1T-SnSe2 [P-3m1], +1.5% uniaxial strain along [1-100], other dimensions held
functional: LDA+SOC
computed energy gap: 0.17 eV
measured: unstrained SnSe2 (trigonal, P-3m1): band gap = 0.97 eV

Sn2SiGe3 [Cm]
functional: DFT-PBEsol
electronic density of states near the Fermi level (within about 0.4 eV): 0.127 states/eV per atom

Si3CGe2 [P3m1]
functional: DFT-PBEsol
electronic density of states near the Fermi level (within about 0.2 eV): 0.141 states/eV per atom

In4N3P [Pmm2]
functional: DFT-PBEsol
volume per atom: 17.6 A^3/atom

α-Ga2O3 [R-3c], -1.2% biaxial strain in the (0001) plane
functional: HSE06@PBE
computed energy gap: 4.70 eV
measured: unstrained Ga2O3 (α, corundum, R-3c): band gap = 5.1 eV

Ta2MoVC4 [R-3m]
functional: PET-OMAD-S (machine-learned potential)
E_form: -0.44 eV per atom

CuPt-ordered InGaAs2
functional: PET-OMAD-S (machine-learned potential)
lowest q = 0 optical phonon frequency ν_opt (minus sign if imaginary): 43.31 cm⁻¹

Au2InGaO4 [C2/m], -2% uniaxial strain along [001]
functional: PET-MAD-S 1.6 (machine-learned potential)
volume per atom: 13.2 A^3/atom

YGa3N4 [Cmmm], on the lattice of YSc3N4
functional: DFT-HSE06
computed energy gap: 0.00 eV

Ta2CN [P-6m2], +1.2% uniaxial strain along [0001]
functional: DFT-PBE
average lateral strain: -0.190 %

InAl2As2Sb [Imm2], -0.8% uniaxial strain along [010]
functional: DFT-PBEsol
volume per atom: 26.3 A^3/atom

ZrPtS4 [P-1]
functional: HSE06@PBE
computed energy gap: 1.72 eV

Ta2As3 [Pnma]
functional: DFT (LDA)
remark: doubtful: it includes the strain energy of another functional's geometry
E_form: -0.33 eV per atom

AlCoPtNi [Pmmm], +1% uniaxial strain along [001]
functional: DFT-PBE
total magnetic moment per atom: 0.46 μB/atom

L12 NbRu3 [Pm-3m], at 7.5 GPa
functional: optB88-vdW
volume per atom: 14.5 A^3/atom

TiIr3O8 [C2/m]
functional: DFT-PBEsol
electronic density of states near the Fermi level (within about 0.4 eV): 0.410 states/eV per atom

Mg2Zn3O5 [I-4m2], +0.75% uniaxial strain along [001]
functional: DFT-PBEsol
E_strain: 0.139 meV per atom
axial stress under uniaxial loading (tensile positive): 0.407 GPa

TiGe2O6 [C2], -3% uniaxial strain along [001]
functional: PET-MAD-S 1.6 (machine-learned potential)
E_strain: 2.300 meV per atom
axial stress under uniaxial loading (tensile positive): -1.643 GPa

MoReS2Te2 [Pm]
functional: DFT-PBEsol
electronic density of states near the Fermi level (within about 0.4 eV): 0.224 states/eV per atom

SnGe7C4 [Cm]
functional: GFN1-xTB (tight binding)
volume per atom: 16.5 A^3/atom

Ba2YInSe5 [Cmc2_1], +4.5% biaxial strain in the (001) plane
functional: PBE0@PBE
computed energy gap: 2.35 eV
measured: unstrained Ba2YInSe5 (Cmc21): band gap = 2.31 eV (powder, diffuse reflectance)

La2TiFeO6 [R-3], +2% biaxial strain in the (0001) plane, other dimensions held
functional: DFT-PBE
electronic density of states near the Fermi level (within about 0.2 eV): 0.280 states/eV per atom
spin polarization P close to the Fermi level: -100 %
max. atomic spin moment ms: 3.398 μ_B

Cd2ZnSTe2 [Imm2], -2% biaxial strain in the (001) plane
functional: HSE06@PBE
computed lowest direct bandgap: 1.423 eV

BaAlSiH [P3m1], +1% biaxial strain in the (0001) plane, other dimensions held
functional: DFT-PBE
average nearest-neighbor distance: 2.164 Å
shortest Si nearest-neighbour distance: 2.558 Å
largest Si–ligand distance in the first coordination shell: 2.558 Å

B2NP [R3m], +1.6% biaxial strain in the (11-20) plane, other dimensions held
functional: DFT-PBEsol
E_strain: 7.904 meV per atom
average in-plane stress (tensile positive): 8.948 GPa

CuNi7C2 [P4/mmm]
functional: DFT (LDA)
remark: doubtful
density of states at the Fermi energy: 1.165 states/eV per atom
max. atomic spin moment ms: 0.499 μ_B

HfWO5 [Pmn21]
functional: MACE-MPA-0 (machine-learned potential)
lowest q = 0 optical phonon frequency ν_opt (minus sign if imaginary): 35.21 cm⁻¹

Cu2ZnSiSe4 [I-4]
functional: DFT-PBEsol
computed lowest direct bandgap: 0.654 eV
measured: Cu2ZnSiSe4 (wurtz-stannite, Pmn21): smallest direct gap = 2.35 eV (300 K)

Ge2Sc2S2Te3 [Cm], at 6 GPa
functional: DFT-r2SCAN
largest Sc–ligand distance in the first coordination shell: 2.950 Å
volume strain εV: -10.41 %

Y2RhZn [P4/mmm]
functional: MACE-MPA-0 (machine-learned potential)
remark: without LO-TO splitting
highest optical phonon frequency at Γ: 149 cm⁻¹

tetragonal perovskite BaTiO3, +2.4% uniaxial strain along [001], other dimensions held
functional: rigid-ion Morse (force field)
remark: doubtful
lowest q = 0 optical phonon frequency ν_opt (minus sign if imaginary): 183.9 cm⁻¹

ScAlN2 [P3m1], +3.6% uniaxial strain along [11-20], other dimensions held
functional: DFT-HSE06
computed energy gap: 4.15 eV